Computed values

Q: What does MACE-MPA-0 (machine-learned potential) give for Ba2BiTaO6 in C2/m (-1.5% biaxial strain in the (010) plane)?
A: The volume is 16.1 Å³/atom.

Q: What does DFT (PBEsol) give for Hf2MnPt9 in P4/mmm (remark: without LO-TO splitting)?
A: The highest zone-center phonon frequency is 209 cm-1.

Task: estimate the PET-MAD-S 1.6 (machine-learned potential) result for V5Si in Cmmm.
Answer: volume 13.2 Å³/atom

Task: estimate the HSE06 hybrid DFT result for ordered Sn0.5Si0.5P in I-42d (cell parameters taken from ZnSiP2).
Answer: density of states within about 0.2 eV of the Fermi level 0.457 states/eV per atom

Q: What does SCAN give for BaSrAu2S2Br2 in P4mm (remark: doubtful: it includes the strain energy of another functional's geometry)?
A: The formation energy is -1.34 eV/atom.

Q: What does r²SCAN+D3(BJ) give for CdPbAs2 in Ama2?
A: The volume is 29.6 Å³/atom.

Q: What does v2-sregTM give for Cl3F in Cmc21?
A: The calculated band gap is 2.92 eV.

Q: What does HSE06 hybrid DFT give for CaAuZn in Pnma?
A: The density of states within about 0.4 eV of the Fermi level is 0.439 states/eV per atom.

Task: estimate the PBEsol+D3(BJ) result for AgCN in P6mm (remark: doubtful: it relaxed to a cell whose proportions differ from the given one's by over 8%).
Answer: lowest optical phonon at the zone centre (negative if imaginary) 156.9 cm⁻¹

Task: estimate the DFT (PBEsol) result for Y2ZrIr3 in P4/mmm ((001) in-plane biaxial strain of -1%) (remark: doubtful).
Answer: density of states within about 0.2 eV of the Fermi level 0.421 states/eV per atom and energy relative to the unstrained cell 3.238 meV/atom

Q: What does rigid-ion Morse (force field) give for Sr4Zr3O10 in I4/mmm ([110] axis strained uniaxially by +1%)?
A: The energy relative to the unstrained cell is 0.870 meV/atom and the uniaxial stress, positive in tension is 1.862 GPa.

Task: estimate the r2SCAN meta-GGA result for In2B2NAs3 in Amm2 (P = 6 GPa) (remark: doubtful).
Answer: density of states within about 0.2 eV of the Fermi level 0.403 states/eV per atom

Q: What does LAK give for Cu7Cd in Fm-3m (P = 5 GPa)?
A: The density of states within about 0.2 eV of the Fermi level is 0.291 states/eV per atom.

Q: What does r2SCAN meta-GGA give for Fe5Pt3 in C2/m?
A: The density of states within about 0.2 eV of the Fermi level is 0.733 states/eV per atom, the spin polarisation near the Fermi level is -65.25 % and the largest spin moment on one atom is 3.089 μB.

Task: estimate the DFT (PBEsol) result for Li5PTe in P4/mmm.
Answer: elastic constant C13 23.13 GPa, elastic constant C33 62.22 GPa, elastic constant C44 44.67 GPa, Poisson's ratio (Hill average) 0.173, longitudinal speed of sound in a polycrystal 5.242 km/s and transverse speed of sound in a polycrystal 3.296 km/s

Task: estimate the DFT-LDA result for Y2Se3 in P-3m1 (strained +0.75% in shear between [1-100] and [0001]).
Answer: onset of strong absorption (10 per μm) 2.117 eV, reflectance at 589 nm 34.34 %, refractive index at 589 nm 3.772, extinction coefficient at 589 nm 0.457, refractive index at 193 nm 1.552 and extinction coefficient at 193 nm 2.208

Q: What does EAM (force field) give for Pt3CuAl3 in R3m (remark: doubtful: it relaxed to a cell whose proportions differ from the given one's by over 8%)?
A: The volume is 15.1 Å³/atom.

Q: What does r2SCAN meta-GGA give for ordered Hf0.125Zr0.875 in Immm ((100) in-plane biaxial strain of +2.4%)?
A: The lattice constant a is 3.104 Å, the lattice constant b is 10.16 Å, the lattice constant c is 12.15 Å, the density is 7.083 g/cm³, the mean distance to the nearest neighbour is 3.016 Å and the shortest distance from Zr to its first shell of neighbours is 2.987 Å.

Q: What does PET-OMAD-S (machine-learned potential) give for AgCu2Al in Pm ([010] axis strained uniaxially by +2.4%)?
A: The volume is 13.7 Å³/atom.

Task: estimate the DFT-LDA result for Ba3CaTe4 in P4/mmm.
Answer: bulk modulus 36 GPa

Task: estimate the r2SCAN meta-GGA result for wurtzite-stannite Cu2HgGeS4 in Pmn21.
Answer: volume 19.9 Å³/atom
Experimentally, Cu2HgGeS4 (I-42m) has a volume of 19.84 Å³/atom (diffraction).

Q: What does DFT-LDA give for FeBiO4 in I41/a (P = 1.5 GPa)?
A: The density of states within about 0.4 eV of the Fermi level is 0.323 states/eV per atom, the spin polarisation near the Fermi level is 76.30 % and the largest spin moment on one atom is 2.575 μB.

Task: estimate the r2SCAN meta-GGA result for VMnFeIn in F-43m (cell parameters taken from VMnFeAl) (remark: doubtful).
Answer: density of states within about 0.2 eV of the Fermi level 0.828 states/eV per atom, mean Fermi velocity 2.289 10⁵ m/s, spin polarisation near the Fermi level -30.77 % and largest spin moment on one atom 3.260 μB

Task: estimate the PET-OMAD-S (machine-learned potential) result for LaTa2Ge2 in I4/mmm ((100) in-plane biaxial strain of -1.5%).
Answer: energy relative to the unstrained cell 1.535 meV/atom and mean in-plane stress, positive in tension -0.785 GPa